orthorhombic CdGdCsSe₃ [Cmcm, no. 63]
functional: AM05
cell volume per atom: 32.0 Å³ per atom
observed: volume = 31.48 Å³/atom (153 K, diffraction)